compound & symmetry & case & method & remark & index of refraction & optical anisotropy Δn & experiment \\
\hline
trirutile Ta$_2$CoO$_6$ & - & - & RPBE & of the electrons alone, at long wavelengths & 2.53 & 0.0889 & - \\
zinc-blende SiC & - & with r2SCAN cell and atomic positions & GGA-PBEsol & on the structure from r²SCAN, of the electrons alone, at long wavelengths & 2.66 & 0.000 & refractive index 2.64 (3C, at 620 nm, 293 K); SiC (α (4H or 6H)): size of the birefringence 0.043 (single crystal, at 589 nm) \\
Ni$_3$B$_2$O$_6$ kotoite & - & with r2SCAN cell and atomic positions & HSE & on the structure from r²SCAN, of the electrons alone, at long wavelengths & 1.90 & 0.0558 & - \\
γ-CuBr & F$\bar{4}$3m & - & HSE & of the electrons alone, at long wavelengths & 2.04 & 0.000 & refractive index 2.116 (at 589 nm) \\
CsCl-type CsI & Pm-3m & - & revPBE+D3 & of the electrons alone, at long wavelengths & 1.79 & 0.000 & refractive index 1.7876 (at 589.3 nm) \\
ZnY$_2$BaO$_5$ & Pnma & - & GGA-PBE & of the electrons alone, at long wavelengths & 2.13 & 0.0238 & - \\
BaSm$_2$CuO$_5$ & #62 & DFT+U geometry obtained with the r2SCAN functional & HSE & on the structure from r²SCAN+U, of the electrons alone, at long wavelengths & 2.08 & 0.0650 & - \\
cubic BAs & F$\bar{4}$3m & - & BLYP & of the electrons alone, at long wavelengths & 3.13 & 0.000 & refractive index 3.04 (at 908 nm, Fabry-Perot interference) \\
Ti$_5$BaO$_{11}$ & P2$_1$/c & - & PBE0 & of the electrons alone, at long wavelengths & 2.21 & 0.0613 & - \\
ilmenite TiNiO$_3$ & - & - & BLYP & of the electrons alone, at long wavelengths & 2.82 & 0.161 & - \\
GaAs & - & with r2SCAN cell and atomic positions & r2SCAN with independent particles and HSE06's gap & at long wavelengths & 3.26 & 0.000 & refractive index 3.4 (infrared) \\
CdCl2-type NiI$_2$ & - & - & PBE+U & of the electrons alone, at long wavelengths & 2.21 & 0.577 & - \\